Computed values

ordered YSc₀.₇₅In₀.₂₅N₂ [P2/m], V_Sc⁰ defect (site 1 of 2), 32-site supercell | HSE06 | calculated largest energy gap near the Fermi level 0.797 eV | calculated highest occupied to lowest unoccupied eigenvalue gap 0.000 eV | total spin magnetic moment of the cell 3 Bohr magnetons | maximum site-projected spin moment 0.426 Bohr magnetons
ordered Sn₀.₁₂₅Ge₀.₈₇₅Se [Pm] | rVV10 | calculated largest energy gap near the Fermi level 0.795 eV | calculated highest occupied to lowest unoccupied eigenvalue gap 0.795 eV
Be₂Zn₃Se₅ [R3m] | r2SCAN+D4 | calculated largest energy gap near the Fermi level 2.547 eV | calculated highest occupied to lowest unoccupied eigenvalue gap 2.547 eV
stannite Cu₂HgSnS₄ | HISS | calculated largest energy gap near the Fermi level 1.387 eV | calculated highest occupied to lowest unoccupied eigenvalue gap 1.387 eV; vs experimental value: band gap 0.83 eV (powder, UV/Vis/NIR diffuse reflectance)
YVO₄ [I4₁/amd], Ga_V defect, 1/8 substitution | r2SCAN+rVV10 | calculated largest energy gap near the Fermi level 2.896 eV | calculated highest occupied to lowest unoccupied eigenvalue gap 0.000 eV; vs experimental value: undoped YVO4 (I41/amd): band gap 3.8 eV
InZnBr₃ [P1], Zn_In⁰ defect (site 2 of 2), 30-site supercell | sX-LDA | calculated largest energy gap near the Fermi level 1.615 eV | calculated highest occupied to lowest unoccupied eigenvalue gap 1.007 eV | total spin magnetic moment of the cell 1 Bohr magnetons | maximum site-projected spin moment 0.371 Bohr magnetons
Ga₇As₅Sb₂ [Imm2], P_Sb defect, 1/4 substitution | HSE06 | calculated largest energy gap near the Fermi level 0.898 eV | calculated highest occupied to lowest unoccupied eigenvalue gap 0.898 eV
SnGe2STe2 [P3m1] | LDA | calculated largest energy gap near the Fermi level 0.536 eV | calculated highest occupied to lowest unoccupied eigenvalue gap 0.536 eV
ZnSnSiO₅ [Amm2] | HSE06 | calculated largest energy gap near the Fermi level 3.284 eV | calculated highest occupied to lowest unoccupied eigenvalue gap 3.284 eV
ordered Ba₀.₅Sr₀.₅SnSe₂ [P2/m], Ge_Sn defect (site 1 of 2), 1/8 substitution | WC | calculated largest energy gap near the Fermi level 1.083 eV | calculated highest occupied to lowest unoccupied eigenvalue gap 1.083 eV
ordered Mg₀.₇₅Zn₀.₂₅O [C2/m] | optB88-vdW+U | calculated largest energy gap near the Fermi level 2.907 eV | calculated highest occupied to lowest unoccupied eigenvalue gap 2.907 eV
Rb₂RhF₆ [P3̄m1], Liᵢ⁰ defect, 27-site supercell | AM05 | calculated largest energy gap near the Fermi level 2.117 eV | calculated highest occupied to lowest unoccupied eigenvalue gap 0.000 eV
MgZn₂SSe₂ [Cm], Te_Se defect (site 3 of 4), 1/8 substitution | LDA | calculated largest energy gap near the Fermi level 1.514 eV | calculated highest occupied to lowest unoccupied eigenvalue gap 1.514 eV
IOF3 [P212121] | HSE06+D3(BJ) | calculated largest energy gap near the Fermi level 5.004 eV | calculated highest occupied to lowest unoccupied eigenvalue gap 5.004 eV
Na₃NpO₄ [Fmmm] | PBEsol | calculated largest energy gap near the Fermi level 1.624 eV | calculated highest occupied to lowest unoccupied eigenvalue gap 0.000 eV
Al₂SiS [I4̄2d] | DD-r2SCANH | calculated largest energy gap near the Fermi level 1.946 eV | calculated highest occupied to lowest unoccupied eigenvalue gap 1.946 eV
Tl₂CdSnCl₆ [R3] | r2SCAN | calculated largest energy gap near the Fermi level 2.535 eV | calculated highest occupied to lowest unoccupied eigenvalue gap 2.535 eV
M-YNbO₄ | SG4 | calculated largest energy gap near the Fermi level 3.582 eV | calculated highest occupied to lowest unoccupied eigenvalue gap 3.582 eV; vs experimental value: band gap 4.1 eV
ScAgH₄Cr₂O₁₀ [P1̄], Hᵢ⁰ defect, 36-site supercell | N12-SX (remark: doubtful) | calculated largest energy gap near the Fermi level 2.087 eV
RbFeSe2 [C2/c], neutral Fe vacancy, 32-atom cell | HSE06 | calculated largest energy gap near the Fermi level 0.573 eV | calculated highest occupied to lowest unoccupied eigenvalue gap 0.229 eV | total spin magnetic moment of the cell 4 Bohr magnetons | maximum site-projected spin moment 3.704 Bohr magnetons
HfGe₃Si₂N₈ [R3m], Hf_Ge⁰ defect, 28-site supercell | HISS | calculated largest energy gap near the Fermi level 3.624 eV | calculated highest occupied to lowest unoccupied eigenvalue gap 3.624 eV
ordered InP₀.₈₇₅As₀.₁₂₅ [Amm2] | DD-r2SCANH | calculated largest energy gap near the Fermi level 1.135 eV | calculated highest occupied to lowest unoccupied eigenvalue gap 1.135 eV
ordered In₀.₅Ga₀.₅P₀.₅Sb₀.₅ [P4̄m2], Si_Sb defect (next to 4 Ga), 1/8 substitution | r2SCAN0 (remark: doubtful) | calculated largest energy gap near the Fermi level 0.766 eV | calculated highest occupied to lowest unoccupied eigenvalue gap 0.000 eV | total spin magnetic moment of the cell 0.500 Bohr magnetons | maximum site-projected spin moment 0.197 Bohr magnetons
Zn₆S₅Se [P31m] | HSE06 | calculated largest energy gap near the Fermi level 3.239 eV | calculated highest occupied to lowest unoccupied eigenvalue gap 3.239 eV